When unstrained MnPtSn (cubic half-Heusler, F-43m) is measured, the ordered moment is 3.52 μB (for Mn, 2 K, powder neutron diffraction). At the DFT (PBE) level, C1b MnPtSn (biaxially strained by -1% in the (111) plane) shows an electronic DOS in a window of about ±0.2 eV centered on the Fermi energy of 0.601 states/eV per atom, a mean Fermi speed of 5.142 10⁵ m/s, a spin polarization near E_F of -18.48 % and a largest on-site spin moment of 3.613 μB.
At the PET-OMAD-S (machine-learned potential) level, Cs2CuAlI6 [Fm-3m] shows a formation energy from the elements of -0.99 eV per atom.
According to DFT (PBE), NbRu₃O₈ [No. 65] (biaxially strained by +2% in the (100) plane) has an a of 6.614 Å, a b of 6.921 Å, a lattice constant c of 5.938 Å, a D_calc of 6.404 g/cm^3, an average nearest-neighbor distance ⟨d_NN⟩ of 1.979 Å and a smallest first-neighbour distance of oxygen of 1.896 Å.
At the PET-OMat-S (machine-learned potential) level, TiIn [No. 221] shows a mean atomic volume of 19.3 Å³/atom.
According to PET-OMat-S (machine-learned potential), PbSiC₂ [No. 156] (P3m1 ordering, 38% unlike pairs) has a formation energy from the elements of 0.85 eV per atom.
At the DFT (PBEsol) level, Ba₃In₂O₆ [No. 139] shows a polycrystalline shear modulus in the Voigt-Reuss-Hill approximation of 38.37 GPa, a VRH Young's modulus of 102.0 GPa, a C11 of 142.6 GPa, a C12 of 108.6 GPa and a C13 of 60.16 GPa.
According to SCAN, Li₂NiW₂O₈ [No. 2] has a net spin moment of 0.15 Bohr magnetons per atom.
According to MACE-MPA-0 (machine-learned potential), SnCSi₂O₈ [No. 65] has a minimum optical phonon frequency ω_min at the Γ point (imaginary modes negative) of -585.1 cm⁻¹.